[hybrid DFT (HSE06)] Cd3ZnS3Se (Amm2), neutral S vacancy (next to 3 Cd and 1 Zn), 32-atom cell: theoretical largest spacing between adjacent energy levels near the Fermi level = 2.323 eV, theoretical energy separation between the highest filled and lowest empty states = 2.323 eV
[CHGNet 0.3.0 (machine-learned potential)] Sc2AsS(11-20) surface (R-3m), slab thickness = 7.5 Å: surface energy σ = 0.53 J m⁻²
[HISS] Zn2NI(100) surface (Pnma), slab thickness = 9.5 Å: theoretical minimum direct energy gap = 2.882 eV
[HSE06+D3(BJ)] PoSbI (C2/m), substitutional silicon on the antimony site, site fraction 1/12: theoretical largest spacing between adjacent energy levels near the Fermi level = 0.295 eV, theoretical energy separation between the highest filled and lowest empty states = 0.000 eV
[PET-OMat-S (machine-learned potential)] InNi2Co2Sb (P-6m2), neutral nickel monovacancy (next to 6 Co, 3 In and 2 Sb), 36-atom cell, μi = μi(pure element) (remark: not the ground state): E_f = -0.45 eV
[DFT (r2SCAN)] Zn2AuY3 (P-3m1), substitutional cadmium on the gold site, site fraction 1/6: electronic density of states near the Fermi level (within about 0.4 eV) = 0.677 states/eV per atom
[DFT (r2SCAN)] thallium bromide (TlBr) (P63/mmc): average volume per atom = 37.0 Å³/atom; vs experiment: TlBr (Pm-3m): volume 31.52 Å³/atom (diffraction)
[DFT (PBEsol)] Ga2MoSbO8 (Cmmm) (remark: not the ground state; doubtful: two programs disagree under PBEsol): magnetic moment = 0.01 μ_B/atom
[hybrid DFT (HSE06)] GaBiO3(11-20) surface (R-3), slab thickness = 10.3 Å: electron affinity χ = 2.59 eV
[DFT (r2SCAN)] zinc oxide (ZnO): average volume per atom = 11.8 Å³/atom; vs experiment: volume 11.80 Å³/atom (diffraction)
[MACE-MPA-0 (machine-learned potential)] Cr4V5 (I4/mmm): Voigt–Reuss–Hill shear modulus = 82.79 GPa, VRH-averaged elastic modulus E = 223.2 GPa, second-order elastic constant C11 = 417.7 GPa, second-order elastic constant C12 = 156.8 GPa, second-order elastic constant C13 = 156.5 GPa, second-order elastic constant C33 = 428.2 GPa
[DFT (r2SCAN)] KMgTlSiTe4 (I222), Se substituting for Te, 1 in 16: substitution energy E_sub = -0.55 eV